Within DFT (PBEsol), ordered Zr0.25Ti0.75 [#221] is found to have a bulk modulus of 109 GPa.

CsKPdH2 [#107] was studied in r2SCAN meta-GGA, where its volume equals 24.7 Å³/atom.

Within HISS, GaVO4 [#88] is found to have an elastic constant C33 of 12.97 GPa, an elastic constant C44 of 18.40 GPa, a Poisson's ratio (Hill average) of 0.234, a longitudinal speed of sound in a polycrystal of 4.537 km/s, a transverse speed of sound in a polycrystal of 2.674 km/s and an elastic Debye temperature of 379.5 K.

HfMnPt2 [#139] was studied in SevenNet-l3i5 (machine-learned potential), where its lowest optical phonon at the zone centre (negative if imaginary) equals 79.06 cm⁻¹.

Nb2AlMo [P4/mmm] was studied in RPA@r²SCAN, where its formation energy equals -0.17 eV/atom.

Within DFT (PBEsol), MgY2SnN4 [#121] is found to have a hole mass (harmonic mean over directions) of 1.715 m_e, a shear modulus (Hill average) of 33.24 GPa, a Young's modulus (Hill average) of 90.94 GPa, an elastic constant C11 of 145.3 GPa and an elastic constant C12 of 100.5 GPa.

ordered In0.25Ga0.5Al0.25As [#25] (+1.6% biaxial strain in the (001) plane, other dimensions held) was studied in r2SCAN meta-GGA, where its lowest optical phonon at the zone centre (negative if imaginary) equals 58.41 cm⁻¹.

ScNi2Si2 [#139] was studied in SevenNet-0 (machine-learned potential) (remark: without LO-TO splitting), where its highest zone-center phonon frequency equals 480 cm-1.

Fe3Si [Fm-3m] (-2.4% uniaxial strain along [110]) was studied in r²SCAN+rVV10, where its density of states within about 0.2 eV of the Fermi level equals 0.723 states/eV per atom, its mean Fermi velocity equals 4.010 10⁵ m/s, its spin polarisation near the Fermi level equals -42.91 %, its largest spin moment on one atom equals 2.654 μB, its energy relative to the unstrained cell equals 1.601 meV/atom and its uniaxial stress, positive in tension equals -1.307 GPa. Experiment gives unstrained Fe3Si (Fm-3m) an ordered moment of 2.4 μB (for Fe).

Within AM05, cubic MnZrF6 [#225] (remark: without LO-TO splitting) is found to have a highest zone-center phonon frequency of 636 cm-1.

MgMoN2 [P63/mmc] was studied in WC, where its calculated band gap equals 0.77 eV.

Within HSE06 hybrid DFT, Ca2PtNiGe2 [#115] is found to have a volume of 20.4 Å³/atom.

Within DFT (PBEsol), BaSrAgBi [#216] (+1.5% biaxial strain in the (111) plane) (remark: without LO-TO splitting) is found to have a highest zone-center phonon frequency of 100 cm-1.

Within DFT (PBEsol), MgCdSi2P4 [I-4] is found to have a bulk modulus of 79 GPa.

Ba2CdF6 [#164] (on the lattice of Ba2MgF6) was studied in r²SCAN+D4, where its lowest optical phonon at the zone centre (negative if imaginary) equals -88.74 cm⁻¹, its mean electronic relative permittivity equals 2.684, its long-wavelength refractive index (mean over directions) equals 1.638 and its birefringence (extraordinary less ordinary index) equals 0.010.

Within PET-OMat-S (machine-learned potential), Fe3GaAl2 [#123] is found to have a bulk modulus of 166 GPa.

Within MACE-MPA-0 (machine-learned potential), ordered K0.75Rb0.25Cl [#65] is found to have a volume of 33.9 Å³/atom.

Sc2Hf2O7 [#227] was studied in r²SCAN+D3(BJ), where its formation energy equals -3.64 eV/atom.

Within r²SCAN+D3(BJ), CB4Cl6O [#160] (at 4.5 GPa) is found to have a volume of 17.3 Å³/atom. Experiment gives CB4Cl6O (R3m) at ambient pressure a volume of 22.69 Å³/atom (292 K, diffraction).

La2NiO2 [#139] (on the lattice of La2NiN2) was studied in PBEsol+DMFT, where its largest lasting moment of a d shell in the paramagnet equals 0.090 μB, its largest instantaneous moment of a d shell equals 0.933 μB and its mass enhancement of the quasiparticles equals 1.080.

Within DFT (PBEsol), V6PtIn [Pm-3] is found to have a formation energy of -0.16 eV/atom.

Rb2CaZnF6 [#225] was studied in r2SCAN meta-GGA, where its static dielectric constant equals 7.8.

Within HSE06 hybrid DFT, TiAuIn2 [#123] (remark: without LO-TO splitting) is found to have a highest zone-center phonon frequency of 230 cm-1.

Within rev-vdW-DF2, Sr2SnS3 [#15] is found to have a mean electron effective mass of 0.61 m_e.